Simulation summary

[r2SCAN+rVV10] silicon diarsenide (P-4, #81): density = 4.52 g/cm3, ΔE vs. competing phases = 130 meV/atom, cohesion energy = 3.62 eV per atom, electronic density of states at the Fermi level N(EF) = 0.23 per eV per atom [expt.: SiAs2 (Pbam): density = 4.3 g/cm³]
[r2SCAN+rVV10] KLiY2Se4 (Cmcm): heat of formation = -2.0 eV per atom
[PBEsol+U+V] AlCoCsF6 (C2/m, #12), element: Co: mean Hubbard parameter U from linear-response calculations = 7.20 eV, linear-response inter-site V averaged over the ligands = 1.21 eV, d character of the VBM (PBEsol+U+V) = 45 %
[DFT (PBE)] Au3Sr (P63/mmc, #194): V/N = 24 Å³/atom
[DFT (r2SCAN)] CaPd2AuGe (P4/nmm): computed E_gap = 0.0 eV
[DFT (r2SCAN)] IrCu3H6 (R-3m): computed E_gap = 1.2 eV
[DFT (r2SCAN)] Fe8N (I4/mmm): maximum atomic magnetic moment μ_max = 3.02 μ_B, net magnetization = 2.43 T, magnitude of the spin polarization at the Fermi level = 39 %, E(lowest non-FM order) − E(FM) = 152 meV per magnetic atom [expt.: ordered moment = 2.8 μB (α'', powder, for Fe, 298 K, average over Fe sites, approximate, neutron diffraction), saturation magnetisation = 2.41 T (298 K)]
[r2SCAN+D4] zirconium nitride bromide (Pmmn, #59): magnetic moment = 0.0 μB/atom
[hybrid DFT (HSE06)] Cs16Lu5Al11O32 (P1): heat of formation = -2.6 eV per atom
[G0W0 from r2SCAN] Sc(SO4)Br (C2/c): offset of the lowest direct bandgap above the fundamental bandgap in one-shot GW before excitonic corrections = 0.00 eV
[r2SCAN+rVV10] CdCl4Zn (Imma, #74): density = 3.78 g/cm3, ΔE vs. competing phases = 19 meV/atom, cohesion energy = 2.78 eV per atom
[a search for the first decomposition (r2SCAN+U), in part estimated by learned potentials] RbBaCrO4 (Ama2) (remark: the crystal is unstable): energy required to liberate one O2 molecule = 3.39 eV per molecule
[r2SCAN+rVV10] Cl5Fe3HO (P31m, #157): density = 3.33 g/cm3, ΔE vs. competing phases = 5 meV/atom, cohesion energy = 3.82 eV per atom
[DFT (PBE)] cadmium tetraphosphide (P21/c, #14): V/N = 21 Å³/atom [expt.: volume = 20.67 Å³/atom (diffraction)]
[DFT (r2SCAN)] antiperovskite NTi3Tl: V/N = 15 Å³/atom
[DFT (r2SCAN)] F6OsTl2 (C2/m, #12): V/N = 16 Å³/atom
[DFT (PBE)] Al2Pt5Si (Pbam, #55): heat of formation = -0.8 eV per atom
[r2SCAN+U] CuF6NaNi (P21, #4): density = 4.09 g/cm3, electronic density of states at the Fermi level N(EF) = 0.156 per eV per atom
[DFT (r2SCAN)] W9O25Cl4 (P2): heat of formation = -2.1 eV per atom
[r2SCAN+D3] RbScCl3 (P63/mmc): density = 2.98 g/cm3, ΔE vs. competing phases = 11 meV/atom, electronic density of states at the Fermi level N(EF) = 0.34 per eV per atom
[DFT (r2SCAN)] double perovskite Ba2LiO6Os: magnetic moment = 0.1 μB/atom
[DFT (PBE)] Ir6Ga2B (I4/m): density = 17.24 g/cm3, cohesion energy = 6.35 eV per atom, electronic density of states at the Fermi level N(EF) = 0.61 per eV per atom
[DFT (r2SCAN)] CaGaNi5Si2 (Cmcm, #63): density = 6.05 g/cm3, cohesion energy = 4.69 eV per atom, electronic density of states at the Fermi level N(EF) = 0.47 per eV per atom
[DFT (PBE)] Tb3Ni13B2 (P6/mmm): V/N = 13 Å³/atom [expt.: volume = 12.86 Å³/atom (diffraction)]